Simulation summary

MnGe (manganese monogermanide) (P6/mmm, No. 191) | optB88-vdW+SOC | density of states within about 0.2 eV of the Fermi level: 0.633 states/eV per atom | largest spin moment on one atom: 2.042 μB | largest orbital moment on one atom, in size: 0.027 μB; vs experimental value: MnGe (B20 cubic, P213): ordered moment 1.83 μB (for Mn, 10 K, neutron powder diffraction)
ZrNiZnAl (P-6m2, No. 187) | HSEsol | density of states within about 0.2 eV of the Fermi level: 0.246 states/eV per atom
ZrNbTiN3 (P-3m1) | r2SCAN | density: 7.074 g/cm³ | mean distance to the nearest neighbour: 2.184 Å | lattice constant a: 3.029 Å | lattice constant c: 16.18 Å | mean distance from the Ti site to its 6 nearest neighbours: 2.157 Å
Ta2CuAs4 (P-4m2, No. 115) | MACE-MPA-0 (machine-learned potential) | lowest optical phonon at the zone centre (negative if imaginary): 53.19 cm⁻¹
YNi3Zn2 (P6/mmm, No. 191) | SevenNet-l3i5 (machine-learned potential) | bulk modulus: 133 GPa
TeS (P1, No. 1), under biaxial strain of -3% in the (001) plane, other dimensions fixed | PBEsol (remark: doubtful) | static permittivity: 47.7
Pt2Mo-type MoNi2 (Immm), -1.5% biaxial strain in the (001) plane | r2SCAN | longest distance from Mo to its first shell of neighbours: 2.564 Å | strain normal to the (001) plane: 1.236 %
FeGaPb (F-43m, No. 216) | PET-OMat-S (machine-learned potential) (remark: not the ground state; without LO-TO splitting) | top optical phonon: 150 cm-1